Calculated properties

Crystal; Symmetry; System; Functional; Remark; Ionization potential [eV]; measured
Zn2MgS3; Cm, No. 8; (010) face, 17.2 Å thick; optB88-vdW; -; 6.07; -
silicon-I; -; (001) face, H-capped slab of thickness 8.2 Å; DFT (PBEsol); -; 5.13; -
Sb2Se3 (antimony selenide); Pnma, No. 62; 2D sheet, 2-layer; r2SCAN+rVV10; -; 5.14; Sb2Se3 (orthorhombic, Pbnm setting, Pnma): ionisation energy = 5.13 eV ((100) face, XPS valence band edge and secondary electron cut-off)
wurtzite zinc selenide; -; (10-10) face, 3.5 Å thick; HSE06@PBE; -; 6.47; ZnSe (phase not stated): ionisation energy = 6.82 eV (photothreshold)
HgAs2O6; P-31m, No. 162; (11-20) face, 5.0 Å thick; HSE06@PBE; -; 8.66; -
Zn2NCl; R3m, No. 160; 2D sheet, 1-layer slab; optB88-vdW; doubtful; 4.37; -
Bi3SbTe6; Cm, No. 8; 2D sheet, 1-layer slab; r2SCAN+D4; doubtful; 5.46; -
SiC (silicon carbide); P-6m2, No. 187; 2D sheet, 1-layer slab; rev-vdW-DF2; -; 5.16; SiC (phase not stated): ionisation energy = 6.5 eV (approximate value)
Ca2NH; P-3m1; (10-10) surface, 9.0 Å film; vdW-DF-C09; -; 2.29; -
monoclinic lithium metaborate; -; (010) face, 6.6 Å thick; DFT (r2SCAN); -; 6.71; -
β-indium monoselenide; -; 2D sheet, 3-layer; HSE06@PBE; -; 5.86; -
CuTe2Cl; P2_1/c, No. 14; 2D sheet, 1-layer slab; PBE+D3(BJ); -; 5.00; -
beta-TaNO; P2_1/c, No. 14; (001) face, 10.3 Å thick; DFT (PBE); -; 6.92; -
InAs (indium arsenide); -; slab cut parallel to the (110) plane, ~9 Å thick, outermost As replaced by N; DFT (PBE); -; 4.84; -
ordered CsGaBr1.5Cl1.5; Fmm2, No. 42; (110) face, 15.0 Å thick; DFT (LDA); -; 5.58; -
4H-SnS2; P63mc; sheet, 1 layer; r2SCAN+D3(BJ); -; 7.07; SnS2 (P-3m1): ionisation energy = 6.54 eV
1T-tin diselenide; -; 2D sheet, 1-layer slab; HSEsol; -; 6.54; -
Cd2SrAs2; P-3m1, No. 164; (0001) face, 22.0 Å thick; DFT (PBE); -; 4.17; -
ZrO2 (zirconia); -; slab cut parallel to the (001) plane, thickness ≈ 8 Å; hybrid DFT (HSE06); -; 8.17; -
Hf2TiS6; C2/m; sheet, 2 layers; hybrid DFT (HSE06); -; 6.69; -
Hg2CdS3; P3m1, No. 156; (11-20) face, 4.2 Å thick; DFT (PBE); -; 5.73; -
TiHf2S3Se3; Cm, No. 8; 2D sheet, 1-layer slab; DFT (LDA); -; 5.84; -
Ca2F3Cl; R3m; (11-20) surface, 3.9 Å film; WC; -; 6.74; -
rock-salt scandium nitride; -; (110) face, 6.3 Å thick; DFT (PBEsol); -; 3.48; -
ordered In0.5Ga0.5Se; -; 2D sheet; DFT (r2SCAN); doubtful; 6.04; -
ordered Ga0.2Al0.8As; Imm2, No. 44; (100) face, 8.0 Å thick; DFT (PBEsol); -; 5.32; -
NbNO; I41md; (100) surface, 7.8 Å film; SCAN; -; 6.63; -
HP3-silicon disulfide; -; (110) face, 10.0 Å thick; DFT (PBEsol); -; 6.75; -
PtSnSe4; C2/m, No. 12; 2D sheet, 2-layer; r2SCAN+SOC; -; 5.64; -
SiO2; I-4; (110) surface, 18.8 Å film; DFT (PBE); -; 8.10; SiO2 (amorphous): ionisation energy = 9.4 eV
wurtzite InP; P63mc; (10-10) surface, 14.6 Å film; DFT (PBE); -; 5.16; InP (F-43m): ionisation energy = 5.7 eV (photoemission threshold)
AlCl3 (aluminum chloride); -; Ge-for-Al substitution in a sheet, 25% Ge-doped; BLYP; -; 6.58; -